First-principles data

[PET-OMat-S (machine-learned potential)] dimolybdenum carbide (P-31m, no. 162), Mg substituting for Mo, on 1 of 18 sublattice sites: energy of substitution = 0.92 eV
[HSE] LaPd6Bi (P4/mmm, no. 123), Li substituting for Pd (next to 4 La and 8 Pd), on 1 of 24 sublattice sites: energy of substitution = 0.83 eV
[BEEF-vdW] Ni7Cu2 (P-62m), (10-10) surface, 5.9 Å film: WF = 5.16 eV
[GGA-PBEsol] TiV2, (110) film, about 9 Å thick, with Hf for the outermost Ti: calculated band gap Eg = 0.00 eV
[GGA-PBEsol] B2 IrAl, Li substituting for Ir, on 1 of 16 sublattice sites: electronic density of states near the Fermi level (within about 0.4 eV) = 0.187 states/eV per atom
[HSE] FrMnF3 (Pm-3m, no. 221), Cu substituting for Mn, on 1 of 6 sublattice sites: ⟨dNN⟩ (dopant site, 6-fold coordination) = 2.421 Å, change in cell volume per atom = 2.126 %
[GGA-PBEsol] ScZr2Fe (P4mm, no. 99): electronic density of states near the Fermi level (within about 0.4 eV) = 1.043 states/eV per atom
[SCAN+rVV10] Pd2Ag2Al (I4/mmm, no. 139), neutral Pd vacancy defect, 25-site supercell, all Δμ = 0 relative to the elemental phases (remark: doubtful: it includes the strain energy of another functional's geometry): formation energy E_f = 2.04 eV
[GGA-PBEsol] Ca2PtO4(100) (Pbam, no. 55), 11.4 Å thick layer: E_surf = 1.87 J/m^2
[r²SCAN] Pb3CdS2Se2(10-10) (R-3m, no. 166), 3.6 Å thick layer: conduction band minimum below the vacuum level = 4.15 eV
[r²SCAN] Pb7SeTe6 (I4/mmm, no. 139), neutral Pb vacancy defect (site 2 of 4), 28-site supercell, all Δμ = 0 relative to the elemental phases: formation energy E_f = 1.89 eV
[r²SCAN] HfGe4SiN8 (R3m, no. 160), neutral Ge vacancy defect (4-fold site), calculated in a cell of 28 atoms (remark: doubtful): total spin moment per cell = 4 μ_B
[r2SCAN+D4] Cu2Ag7 (P-31m, no. 162) (remark: doubtful: it includes the strain energy of another functional's geometry): formation energy per atom = 0.08 eV per atom
[GGA-PBEsol] sodium nickel oxide(100) (Pmmn, no. 59), 5.6 Å thick layer: E_surf = 2.14 J/m^2
[GGA-PBEsol] Sc2Pt10SiGe (I4/mmm, no. 139): bulk modulus = 224 GPa
[r²SCAN] Sr2Ga3(100) (Fdd2, no. 43), 13.0 Å thick layer: WF = 2.53 eV
[r2SCAN+SOC] PdCu(11-20) (R-3m, no. 166), 9.4 Å thick layer (remark: doubtful): electronic density of states near the Fermi level (within about 0.2 eV) = 0.416 states/eV per atom
[MACE-MPA-0 (machine-learned potential)] MnAlB (C2/m, no. 12), neutral H in an interstitial position, 36-site supercell, all Δμ = 0 relative to the elemental phases: formation energy E_f = 0.32 eV
[r²SCAN] Mg3AuN (Pm-3m, no. 221), neutral Mg self-interstitial, 40-site supercell, all Δμ = 0 relative to the elemental phases (remark: doubtful): formation energy E_f = 2.81 eV
[vdW-DF3-opt1] TiPtSe4, Nb substituting for Ti in a sheet, on 1 of 6 sublattice sites: WF = 4.89 eV
[HSE] yttrium ruthenate (Fd-3m, no. 227): electronic density of states near the Fermi level (within about 0.4 eV) = 0.013 states/eV per atom, highest spin magnetic moment among all atomic sites = 1.406 μ_B [lab value: ordered moment 1.36 μB (cubic pyrochlore, for Ru, neutron powder diffraction)]
[DD-PBE0] tristrontium silicate (P4/ncc, no. 130): calculated widest band gap in the vicinity of the Fermi level = 6.818 eV, calculated energy separation between the highest filled and lowest empty states = 6.818 eV
[GGA-PBEsol] Cs3TaS2Se2 (Fmm2, no. 42): mean atomic volume = 37.6 Å^3/atom
[GGA-PBEsol] MgScAu2 (Fm-3m, no. 225), neutral Mg-on-Au antisite defect, calculated in a cell of 64 atoms: electronic density of states near the Fermi level (within about 0.4 eV) = 0.521 states/eV per atom
[r2SCAN+SOC] Ti2PtNiSi2 (R3m, no. 160): calculated widest band gap in the vicinity of the Fermi level = 0.887 eV, calculated energy separation between the highest filled and lowest empty states = 0.887 eV
[GGA-PBEsol] AlB2-type plutonium diboride, N substituting for B, on 1 of 24 sublattice sites (remark: not the ground state): energy of substitution = -0.18 eV
[DFT-LDA] MnNi2Al4 (R-3m, no. 166), Zn substituting for Ni, on 1 of 8 sublattice sites: electronic density of states near the Fermi level (within about 0.4 eV) = 0.578 states/eV per atom, spin polarization near EF = -38.54 %, total spin moment per cell = 4.115 μ_B, highest spin magnetic moment among all atomic sites = 1.279 μ_B
[HISS] Ga2Al2BAs5(11-20) (R3m, no. 160), 3.9 Å thick layer: ionization potential (IP) = 6.08 eV
[DFT-LDA] InAl5P2As4 (P1, no. 1), neutral As vacancy defect (site 3 of 4), 24-site supercell, all Δμ = 0 relative to the elemental phases (remark: doubtful: it includes the strain energy of another functional's geometry): formation energy E_f = 3.58 eV
[r2SCAN+D3(BJ)-ATM+SOC] SrCuScN (P4/nmm): calculated band gap Eg = 0.00 eV
[HSE] MnFe4B2P (Fmmm, no. 69), Cl substituting for P, on 1 of 4 sublattice sites (remark: doubtful: it includes the strain energy of another functional's geometry): energy of substitution = 3.69 eV
[GGA-PBEsol] PuRh3 (Pm-3m, no. 221): electronic density of states near the Fermi level (within about 0.4 eV) = 3.509 states/eV per atom